Computed values

DFT-LDA run on tetragonal YGaAl₂ (P4/mmm, tetragonal), Sn_Al, 1 out of 16 finished: density of states within about 0.4 eV of the Fermi energy = 0.359 states/eV per atom
DFT (PBEsol) run on orthorhombic ZnTe (zinc telluride) (Pmmn, orthorhombic) finished: volume = 30.3 Å3/atom [expt.: ZnTe (F-43m): volume 28.22 Å³/atom (diffraction)]
r2SCAN+D3(BJ) run on rhombohedral SrTl₂O₂ (R-3m, rhombohedral) finished: E_form = -1.66 eV/atom
DFT-LDA run on trigonal ZrPd₂O₆ (P-31m, trigonal), Ir_Pd, 1 out of 6 (remark: doubtful: it includes the strain energy of another functional's geometry) finished: ΔE_sub = -0.46 eV
OFR2 run on triclinic In₅Ga₃P₅Sb₃ (P1, triclinic), Cd_Ga (site 2 of 3), 1 out of 6 finished: calculated energy gap between occupied and unoccupied states = 0.000 eV
DFT (r2SCAN) run on trigonal SnSiGe₂(10-10) (P-3m1, trigonal), 10.7 Å thick hydrogen-passivated film finished: ionization potential = 4.47 eV
DFT-LDA run on Nb₃MoRu₂, (010) film, parent-cubic {110} orientation, with a thickness of about 13 Å finished: density of states within about 0.2 eV of the Fermi energy = 0.815 states/eV per atom
hybrid DFT (HSE06) run on Zr3Ti4NiSi8 (Pm), neutral Ti vacancy (7-fold site), 32-atom cell, from the pure elements (remark: doubtful: it includes the strain energy of another functional's geometry) finished: formation energy = 3.67 eV
SOGGA run on YRu₂GeSi, (100) film, thickness ~8 Å, Co replacing the outermost Ru atoms finished: density of states within about 0.2 eV of the Fermi energy = 0.726 states/eV per atom, spin polarization ratio near the Fermi energy = -15.24 %, maximum local spin moment = 0.819 μB
mBEEF run on In5GaP4Sb2 (C222), neutral Sb-on-In antisite (site 1 of 3), 24-atom cell, from the pure elements (remark: doubtful: it includes the strain energy of another functional's geometry) finished: formation energy = 1.89 eV
rVV10 run on monoclinic MgSn₅Te₆ (C2/m, monoclinic) (remark: doubtful: it includes the strain energy of another functional's geometry) finished: E_form = -0.37 eV/atom
DFT (PBEsol) run on inverse Heusler Fe₂CoGe finished: cell parameter a = 5.632 angstrom [expt.: a = 5.78 Å (polycrystal, 295 K, X-ray diffraction)]
PBEsol+D3(BJ) run on InAl5Sb6 (P3m1), Pb substituting for In, 1 in 4 (remark: doubtful: it includes the strain energy of another functional's geometry) finished: ΔE_sub = 1.15 eV
DFT-LDA run on MgZn2O3 (Pmn21), (100) surface, 9.7 Å film finished: ionization potential = 5.90 eV
hybrid DFT (HSE06) run on GaS (Pnnm), neutral Ga vacancy, 64-atom cell, S-rich (remark: doubtful: it includes the strain energy of another functional's geometry) finished: formation energy = 2.16 eV
MACE-MPA-0 (machine-learned potential) run on α-TeVO₄(001), slab thickness = 18.1 Å finished: surface energy γ = 0.42 J m-2